Simulation summary

formula & space group & method & result & observed \\
\hline
YFeH$_4$ & Cmcm, no. 63 & r2SCAN+rVV10 & maximum on-site magnetic moment 0.83 μB; μ$_{0M}$ 0.24 T; energy of the lowest non-ferromagnetic order relative to the ferromagnetic state 8 meV per magnetic atom & - \\
UCuP$_2$ & I4/mmm, no. 139 & r2SCAN & maximum on-site magnetic moment 2.08 μB; μ$_{0M}$ 0.39 T; absolute value of the spin polarization at E$_F$ 74 %; energy of the lowest non-ferromagnetic order relative to the ferromagnetic state 10 meV per magnetic atom & saturation moment per atom 0.245 μB (single crystal, magnetisation) \\
Mg$_3$Fe$_{20}$B$_6$ & Fm$\bar{3}$m, no. 225 & r2SCAN & maximum on-site magnetic moment 2.59 μB; μ$_{0M}$ 1.78 T; absolute value of the spin polarization at E$_F$ 10 %; energy of the lowest non-ferromagnetic order relative to the ferromagnetic state 142 meV per magnetic atom & - \\
ThCr2Si2 & I4/mmm & r2SCAN & maximum on-site magnetic moment 3.01 μB; μ$_{0M}$ 0.00 T; absolute value of the spin polarization at E$_F$ 0.00 %; energy of the lowest non-ferromagnetic order relative to the ferromagnetic state -333 meV per magnetic atom & ordered moment 1.2 μB (for Cr, give or take 0.15, at 1.5 K, by neutron diffraction, on a powder) \\
Mn2Fe & I4/mmm & r2SCAN & maximum on-site magnetic moment 3.31 μB; μ$_{0M}$ 0.00 T; absolute value of the spin polarization at E$_F$ 0.00 % & - \\
FePd$_7$ & I4/mmm, no. 139 & r2SCAN & maximum on-site magnetic moment 3.59 μB; μ$_{0M}$ 0.57 T; absolute value of the spin polarization at E$_F$ 59 %; energy of the lowest non-ferromagnetic order relative to the ferromagnetic state 46 meV per magnetic atom & - \\
Ca$_2$Pb$_2$CuFeO$_6$ & Pnc2, no. 30 & r2SCAN+U & maximum on-site magnetic moment 3.86 μB; μ$_{0M}$ 0.00 T; energy of the lowest non-ferromagnetic order relative to the ferromagnetic state -218 meV per magnetic atom & - \\
FeAlCrO$_4$ & Imma, no. 74 & r2SCAN & maximum on-site magnetic moment 3.23 μB; μ$_{0M}$ 0.17 T; energy of the lowest non-ferromagnetic order relative to the ferromagnetic state -52 meV per magnetic atom & - \\